First-principles data

Within PBEsol+D3(BJ), indium gallium phosphide (In2GaP3) [I-4m2, no. 119] (remark: doubtful: it includes the strain energy of another functional's geometry) is found to have a heat of formation of -0.2 eV/atom.

La4AgHgCu2Sb8 [I-42m, no. 121] was studied in PBEsol, where its heat of formation equals -0.7 eV/atom.

indium aluminum gallium arsenide (InAlGa4As6) [P3m1, no. 156] was studied in PET-MAD-S 1.6+D3(BJ) (machine-learned potential), where its heat of formation equals -0.4 eV/atom.

Within PET-MAD-S 1.6 (machine-learned potential), TiTaRu2 intermetallic [P4/mmm, no. 123] is found to have a heat of formation of -0.6 eV/atom.

hafnium tungsten bismuth antimonide (Hf6W6Bi3Sb) [R3, no. 146] was studied in AM05 (remark: doubtful: it includes the strain energy of another functional's geometry), where its heat of formation equals 0.3 eV/atom.

Ga4AlSb5 [Imm2] was studied in PBE, where its heat of formation equals -0.2 eV/atom.

fluorite-type CoSi2 [Fm-3m, no. 225] was studied in PBE, where its heat of formation equals -0.5 eV/atom. In experiments on CoSi2 (Fm-3m), the formation enthalpy is -24.6 kcal/mol, or -0.356 eV/atom (298 K).

ordered Sn0.625Si0.375 [P-43m, no. 215] was studied in PBE, where its heat of formation equals 0.1 eV/atom.

Within r2SCAN, ordered Hf0.5Zr0.5N [P-6m2, no. 187] is found to have a heat of formation of -1.9 eV/atom.

Within PBE, sodium platinum arsenide (Na2PtAs2) [Cmcm, no. 63] is found to have a heat of formation of -0.4 eV/atom.

Within SevenNet-l3i5+D3(BJ) (machine-learned potential), In5GaSb6 [Cm] is found to have a heat of formation of 0.0 eV/atom.

Al2BN3 [Cmc2_1, no. 36] was studied in PBEsol, where its heat of formation equals -1.3 eV/atom.

Sn2Si2Ge3C [Cm, no. 8] was studied in PET-MAD-S 1.6 (machine-learned potential), where its heat of formation equals 0.4 eV/atom.

hafnium titanium vanadium oxide (HfTiV2O8) [C222, no. 21] was studied in PBEsol, where its heat of formation equals -2.8 eV/atom.

Within SCAN, MoWCSi [P31m] (remark: doubtful: it includes the strain energy of another functional's geometry) is found to have a heat of formation of 0.0 eV/atom.

Within PET-MAD-S 1.6 (machine-learned potential), SnGeBi4Te8 [Cm] (remark: doubtful: it includes the strain energy of another functional's geometry) is found to have a heat of formation of -0.2 eV/atom.

GeSi5 [C2/m, no. 12] was studied in PET-OMat-S (machine-learned potential), where its heat of formation equals 0.0 eV/atom.

tantalum molybdenum selenide (TaMoSe4) [Cm, no. 8] was studied in rVV10, where its heat of formation equals -0.7 eV/atom.

MgGeO3 [C2/m, no. 12] was studied in PBE (remark: doubtful: it includes the strain energy of another functional's geometry), where its heat of formation equals -2.1 eV/atom. When MgGeO3 (phase not stated) is measured, the formation enthalpy is -1208.3 kJ/mol (298 K).

Within PBE+D4, a sheet of gamma-GaSe [R3m] (1 layer) (remark: doubtful: it includes the strain energy of another functional's geometry) is found to have a heat of formation of -0.5 eV/atom.

Within rev-vdW-DF2, Mn2P2As3Cl3 [P31m] is found to have a heat of formation of -0.3 eV/atom.

tin platinum sulfide (SnPtS4) [C2/m, no. 12] was studied in PBE+D3(BJ), where its heat of formation equals -0.5 eV/atom.

Within PBE+D3(BJ), a free-standing 2D crystal of Sn2GeTe2Se4 (remark: doubtful: it includes the strain energy of another functional's geometry) is found to have a heat of formation of -0.1 eV/atom.

BaSr2O3 [P-3m1] was studied in PBEsol, where its heat of formation equals -2.7 eV/atom.

potassium rubidium gold antimonide (KRb2Au3Sb2) [R-3m, no. 166] was studied in PET-MAD-S 1.6 (machine-learned potential), where its heat of formation equals -0.5 eV/atom.

A sheet of BiSbI6 [P312] (1 layer) was studied in r²SCAN+D3(BJ), where its heat of formation equals -0.7 eV/atom.

BaCaH4Ge2O8 [I-4, no. 82] was studied in PBEsol, where its heat of formation equals -1.9 eV/atom.

Within r²SCAN+rVV10, WMoS2Se2 [Pm, no. 6] (remark: doubtful: it includes the strain energy of another functional's geometry) is found to have a heat of formation of -0.8 eV/atom.

Within PBEsol, titanium tungsten silicide (TiWSi4) [F222, no. 22] is found to have a heat of formation of -0.5 eV/atom.

Within r²SCAN+D4+SOC, NaHg2 intermetallic [P6/mmm, no. 191] (remark: doubtful: it includes the strain energy of another functional's geometry) is found to have a heat of formation of -0.3 eV/atom. Measurements on it find a formation enthalpy of -75.32 kJ/mol (powder, calorimetry).

ScGa2Al3N6 [C2/m] was studied in PBE, where its heat of formation equals -0.9 eV/atom.

Within MACE-MPA-0 (machine-learned potential), magnesium hafnium zirconium oxide (Mg2HfZrO6) [R3, no. 146] is found to have a heat of formation of -3.3 eV/atom.